First-principles data

Formula	Space group	System	experiment	Theory	Remark	Result
zircon-type ScVO4	-	Fe substituting for vanadium, 25% Fe-doped	undoped ScVO4 (I41/amd): optical gap = 3.49 eV (77 K, lowest band of the luminescence excitation spectrum)	HSE06	-	calculated widest gap near the Fermi level 2.190 eV; calculated gap between filled and empty levels 2.190 eV; net spin moment of the cell 3 μB; largest spin moment on one atom 2.300 μB
rhombohedral BaS	R-3m	(111) biaxial strain, ε_∥ = +0.8%	unstrained BaS (rock salt, Fm-3m): band gap = 3.8 eV (indirect)	HSE06	-	calculated widest gap near the Fermi level 3.075 eV; calculated gap between filled and empty levels 3.075 eV
rhombohedral NdOF	-	(0001) slab, 19.5 Å thick	-	PBEsol	doubtful: the run may have ended in a false, metastable or unconverged electronic or spin state	electron affinity 3.83 eV
Ni	Fm-3m	-	ordered moment = 0.62 μB (for Ni, neutron scattering)	PBEsol+SOC	-	density of states within about 0.4 eV of the Fermi level 1.520 states/eV per atom; largest spin moment on one atom 0.646 μB; largest orbital moment on one atom, in size 0.045 μB
InGaTe2	-	sheet	-	r2SCAN	-	calculated widest gap near the Fermi level 1.675 eV; calculated gap between filled and empty levels 1.675 eV
orthorhombic Mg3Ga13	Amm2	Zn substituting for Ga (site 3 of 7), 1/26 substitution	-	MACE-MPA-0 (machine-learned potential)	-	substitution energy 0.09 eV
orthorhombic Sc7Ge2Te2	Imm2	(010) slab, 6.9 Å thick	-	BEEF-vdW	-	work function 4.07 eV
ZrTi3Se8	-	2D slab	-	r2SCAN	-	ionization energy 5.49 eV
hexagonal YAsO4	P6_222	-	-	r2SCAN	-	energy of formation -2.40 eV/atom
Ru5CoAl6	P4/mmm	neutral N interstitial, 24-atom cell	-	TM	-	density of states within about 0.4 eV of the Fermi level 0.584 states/eV per atom
tetragonal ZnHfN2	I-42d	C substituting for N, 1/16 substitution	-	r2SCAN+rVV10	-	substitution energy 4.12 eV
orthorhombic LaInPo2	Amm2	-	-	r2SCAN	-	volume 33.8 Å³/atom
tetragonal Cd2Zn3S4Se	I-4m2	(100) slab, 7.9 Å thick	-	PBEsol	-	mean distance to the nearest neighbour 2.340 Å; distance between the film's outermost nuclei 6.393 Å; shortest distance between two atoms 2.268 Å
Cd5Se2STe2	Imm2	-	-	HSE06	-	mean distance from Se to its 4 nearest neighbours 2.674 Å
AgAl4	I4/mmm	Cd substituting for Ag, 1 in 5	-	r2SCAN	-	substitution energy 0.59 eV
hexagonal BaGa4O7	P6_3/m	-	-	HSE06	-	lattice constant a 5.083 Å; lattice constant c 13.70 Å; density 5.724 g/cm³; mean distance to the nearest neighbour 1.948 Å; mean distance from Ga to its 4 nearest neighbours 1.912 Å